Calculations on orthorhombic KCuTe (potassium copper telluride) (space group Cmcm) with GGA-PBEsol yield a low-frequency dielectric constant of 6.4.

Calculations on SbS (space group P-3m1) with vdW-DF3-opt1 yield an average volume per atom of 25.0 Å^3/atom.

With GGA-PBEsol, we obtain for NaCdSb (space group P63/mmc) an elastic stiffness constant C<sub>44</sub> of 10.82 GPa, a Voigt-Reuss-Hill Poisson ratio ν<sub>VRH</sub> of 0.267, a polycrystalline longitudinal elastic wave velocity v<sub>l</sub> of 2.929 km s⁻¹, a v<sub>t</sub> (polycrystal) of 1.652 km s⁻¹ and an elastic-constant Debye temperature T<sub>D</sub> of 181.8 K. Experimentally, NaCdSb (Pnma) has a longitudinal speed of sound of 2.84 km/s (at room temperature, by ultrasonic echoes) and a transverse speed of sound of 1.564 km/s (ceramic, measured speed of sound).

Calculations on rhombohedral Ga<sub>3</sub>BP<sub>4</sub> (space group R3m) with r²SCAN yield a hole effective mass (harmonic mean over directions) of 0.237 mₑ.

With r²SCAN, we obtain for BaTiF6 (space group R-3m) (+2.4% uniaxial strain along [11-20], other dimensions held) (remark: without LO-TO splitting) a highest Γ-point phonon frequency of 610 cm^-1.

With HSE06, we obtain for cubic dicobalt silicide (space group Fm-3m) (same cell size and shape as Ir<sub>2</sub>Si) (remark: doubtful; without LO-TO splitting) a highest Γ-point phonon frequency of 311 cm^-1.

Calculations on tetragonal Ba<sub>2</sub>CuAgC (barium copper silver carbide) (space group P4/mmm) with HSE06 (remark: doubtful: it includes the strain energy of another functional's geometry) yield a formation energy of 0.19 eV per atom.

With GGA-PBEsol, we obtain for hexagonal CaNaAt<sub>3</sub> (space group P6<sub>3</sub>/mmc) (at p = 2 GPa) a lowest optical phonon frequency at Γ (imaginary shown as negative) of -67.65 cm^-1, an ε<sub>∞</sub> (isotropic average) of 4.794, a direction-averaged n(0) of 2.189 and a refractive index difference n<sub>e</sub> − n<sub>o</sub> of -0.088.

Calculations on ScInO3 (space group Pmn21) with vdW-DF2 (remark: doubtful: the cell and its end members may not have kept one structure) yield a mixing energy relative to Sc<sub>2</sub>O<sub>3</sub> and In<sub>2</sub>O<sub>3</sub> in the Pnma structure of 27.47 meV atom⁻¹.

Calculations on rhombohedral intermetallic TiTa<sub>4</sub> (space group R-3m) with EAM (force field) yield a VRH shear modulus G of 61.40 GPa, an isotropic Young's modulus in the Voigt–Reuss–Hill (VRH) scheme of 164.2 GPa, an elastic stiffness constant C<sub>11</sub> of 265.0 GPa, an elastic stiffness constant C<sub>12</sub> of 127.5 GPa, an elastic stiffness constant C<sub>13</sub> of 111.1 GPa and an elastic stiffness constant C<sub>33</sub> of 278.5 GPa.

Calculations on tetragonal SrSnN<sub>2</sub> (strontium tin nitride) (space group I-42d) with GGA-PBEsol yield a hole effective mass (harmonic mean over directions) of 0.610 mₑ.

With GGA-PBEsol, we obtain for cubic intermetallic CuCoZnGa (space group F-43m) a formation energy of -0.12 eV per atom.

Calculations on rhombohedral CsCuCl<sub>2</sub> (cesium copper chloride) (space group R-3m) with GGA-PBEsol yield a lowest optical phonon frequency at Γ (imaginary shown as negative) of 58.85 cm^-1.

With GGA-PBEsol, we obtain for LuNbO4 (space group Cmcm) a lowest optical phonon frequency at Γ (imaginary shown as negative) of 82.56 cm^-1, an ε<sub>∞</sub> (isotropic average) of 3.816 and a direction-averaged n(0) of 1.953.

With r²SCAN+rVV10, we obtain for Pt2Mo-type Ni<sub>2</sub>V (space group Immm) (+2% [001] uniaxial strain) a near-Fermi-level density of states (DOS, window half-width ≈ 0.2 eV) of 0.806 states/eV per atom, an average Fermi velocity of 3.590 10⁵ m/s, an E(ε) − E(0) of 3.637 meV atom⁻¹ and a uniaxial stress (tension positive) of 5.201 GPa.

Calculations on KRbNaBiF6 (space group F-43m) with GGA-PBEsol yield an effective mass of electrons of 1.18 mₑ.

Calculations on rhombohedral Al<sub>4</sub>CaAs<sub>4</sub>Se (space group R3m) with HSE06 yield a calculated band gap E<sub>g</sub> of 1.90 eV.

With LDA, we obtain for FePb2 (space group I4/mcm) an average volume per atom of 20.3 Å^3/atom.

With SCAN+rVV10, we obtain for tetragonal intermetallic MgIrZn (space group I4mm) a near-Fermi-level density of states (DOS, window half-width ≈ 0.2 eV) of 0.237 states/eV per atom and an average Fermi velocity of 7.839 10⁵ m/s.

With r²SCAN, we obtain for orthorhombic nickel monoaluminide (space group Amm2) a near-Fermi-level density of states (DOS, window half-width ≈ 0.2 eV) of 0.596 states/eV per atom.

With GGA-PBEsol, we obtain for rhombohedral Pb<sub>4</sub>SnSe<sub>5</sub> (lead tin selenide) (space group R-3m) an average volume per atom of 28.0 Å^3/atom.

With HSE06, we obtain for trigonal Zr<sub>2</sub>O (zirconium oxide) (space group P-31m) (remark: doubtful: it includes the strain energy of another functional's geometry) a formation energy of -1.91 eV per atom.

Calculations on NiAu7 (space group Fm-3m) with HSE06 yield an average volume per atom of 16.8 Å^3/atom.

With r²SCAN, we obtain for orthorhombic HgPb<sub>2</sub>SeTe<sub>2</sub> (space group Imm2) an average volume per atom of 30.9 Å^3/atom.